Computed values

[r²SCAN+rVV10] Ba8P3N in C222: volume = 43.4 Å³/atom
[DFT-r2SCAN] PbTc2O6 in R-3m: volume = 12.7 Å³/atom
[DFT-r2SCAN] WMnAl2 in P4mm: volume = 13.6 Å³/atom
[DFT-r2SCAN] Cu6Zn5 in Immm: volume = 12.8 Å³/atom
[DFT-r2SCAN] Na6FeH8 in Fm-3m: volume = 12.4 Å³/atom
[DFT-r2SCAN] Nb6VRu in I4/mmm: volume = 16.8 Å³/atom
[r²SCAN+rVV10] CuSbTe3 in P2_1/m: volume = 28.5 Å³/atom
[DFT-r2SCAN] ZnB2O4 in C2/c: volume = 8.0 Å³/atom
[r²SCAN+rVV10] BaFeC in P4/nmm: volume = 20.4 Å³/atom
[DFT-r2SCAN] HfZrAuZn in Amm2: volume = 19.2 Å³/atom
[DFT-r2SCAN] Zr6RhTe2 in P-62m: volume = 21.7 Å³/atom
[DFT-r2SCAN] Cu(BF4)F in P4/n: volume = 10.8 Å³/atom
[DFT-r2SCAN] Ir2VGa in P4/mmm: volume = 13.8 Å³/atom
[r²SCAN+rVV10] C10H11Cl5N2Re in P2_1/m: volume = 12.5 Å³/atom
[DFT-r2SCAN] Ag2SeS3 in Cc: volume = 22.5 Å³/atom
[DFT-r2SCAN] Sc5Ga3Al in P6_3/mcm: volume = 19.7 Å³/atom
[DFT-r2SCAN] Ag2Se in Pnma: volume = 20.4 Å³/atom; vs experiment: Ag2Se (P212121): volume 19.86 Å³/atom (290 K, diffraction)
[r²SCAN+rVV10] Sr8Bi5Te in I-4: volume = 36.5 Å³/atom
[DFT-r2SCAN] BaSeO3 in P2_1/c: volume = 18.3 Å³/atom
[DFT-r2SCAN] Ba2Ag4ZnGa3 in P-4m2: volume = 23.4 Å³/atom
[r²SCAN+rVV10] FeTa2S5 in Cmcm: volume = 19.8 Å³/atom
[DFT-r2SCAN] CuAu4Zn4 in I4/mmm: volume = 15.2 Å³/atom
[DFT-r2SCAN] LaCuSnSeS2 in Cmcm: volume = 24.5 Å³/atom
[DFT-r2SCAN] Eu2BN2I in R-3m: volume = 22.3 Å³/atom